{"formula": "A15 Nb3Si", "sg": "Pm-3n, #223", "xc": "GGA-PBE", "average volume per atom [Å³/atom]": 17, "measured": "Nb3Si (Pm-3m): volume 18.79 Å³/atom (diffraction)"}
{"formula": "InGaO3", "sg": "R3c", "xc": "GGA-PBE", "average volume per atom [Å³/atom]": 12, "measured": "InGaO3 (P63/mmc): volume 11.42 Å³/atom (diffraction)"}
{"formula": "Cd4Mg2STe5", "sg": "Cm, #8", "xc": "GGA-PBEsol", "remark": "doubtful: it relaxed to a cell whose proportions differ from the given one's by over 8%", "average volume per atom [Å³/atom]": 32}
{"formula": "ordered Zr0.5Ti0.5Si0.5Ge0.5", "sg": "P21/m, #11", "xc": "GGA-PBEsol", "average volume per atom [Å³/atom]": 16}
{"formula": "BiSbSe2Te", "sg": "C2/m, #12", "xc": "SevenNet-0+D3(BJ) (machine-learned potential)", "average volume per atom [Å³/atom]": 29}
{"formula": "CLi", "sg": "Immm, #71", "xc": "PET-MAD-S 1.6 (machine-learned potential)", "average volume per atom [Å³/atom]": 12, "measured": "volume 11.99 Å³/atom (diffraction)"}
{"formula": "thallium gallium diselenide", "sg": "I4/mcm, #140", "xc": "r²SCAN", "average volume per atom [Å³/atom]": 27, "measured": "volume 26.01 Å³/atom (diffraction)"}
{"formula": "LiAgSnAs2", "sg": "P-4m2", "xc": "PET-OMat-S (machine-learned potential)", "average volume per atom [Å³/atom]": 24}